At the DFT (r2SCAN) level, Y4ZrN5 [C2/m] shows a compression modulus of 186 GPa.
According to r²SCAN+rVV10, YInS2 [R-3m] has a compression modulus of 49 GPa.
At the r²SCAN+rVV10 level, Na3LaO3 [Pm-3m] shows a compression modulus of 81 GPa.
At the DFT (r2SCAN) level, NdPt3B [P4mm] shows a compression modulus of 186 GPa.
At the r²SCAN+rVV10 level, PdTe [R-3m] shows a compression modulus of 63 GPa.
According to DFT (r2SCAN), BaZnBi2 [I4/mmm] has a compression modulus of 36 GPa.
According to DFT (r2SCAN), YIn7N8 [Cm] has a compression modulus of 136 GPa.
At the r²SCAN+rVV10 level, La3BiSe6 [Pnnm] shows a compression modulus of 64 GPa.
According to DFT (r2SCAN), LaZn3Ge [Cmcm] has a compression modulus of 82 GPa.
At the DFT (r2SCAN) level, full-Heusler Pd2MnSn shows a compression modulus of 141 GPa.
At the DFT (r2SCAN) level, Ta4AlC3 [P63/mmc] shows a compression modulus of 248 GPa. Experimentally, it has a bulk modulus of 260 GPa.
According to DFT (r2SCAN), La2PdO4 [Cmce] has a compression modulus of 132 GPa.
At the r²SCAN+rVV10 level, Mg3SbN [Pm-3m] shows a compression modulus of 88 GPa.
According to r²SCAN+rVV10, Sc3CoC4 [Immm] has a compression modulus of 188 GPa.
At the DFT (r2SCAN) level, Rb2SiAs2 [Ibam] shows a compression modulus of 21 GPa.
At the r²SCAN+rVV10 level, In16CAs15 [I-43m] shows a compression modulus of 62 GPa.
At the r²SCAN+U level, Sr16Cu7MnO28 [P1] shows a compression modulus of 105 GPa.
At the DFT (r2SCAN) level, Ce5CO4 [I4/m] shows a compression modulus of 101 GPa.
At the r²SCAN+rVV10 level, AuAsI [Cmcm] shows a compression modulus of 32 GPa.
At the DFT (r2SCAN) level, LiPr2Zn16 [R3m] shows a compression modulus of 85 GPa.
According to DFT (r2SCAN), BaIrGe3 [I4mm] has a compression modulus of 90 GPa.
According to r²SCAN+rVV10, CsCl-type ruthenium monosilicide [Pm-3m] has a compression modulus of 287 GPa.
At the DFT (r2SCAN) level, NbO(PO4) [P4/n] shows a compression modulus of 61 GPa.
According to DFT (r2SCAN), ScBO3 [C2/c] has a compression modulus of 197 GPa. In experiments on ScBO3 (R-3c), the bulk modulus is 166 GPa (synchrotron powder XRD in a diamond anvil cell at room temperature).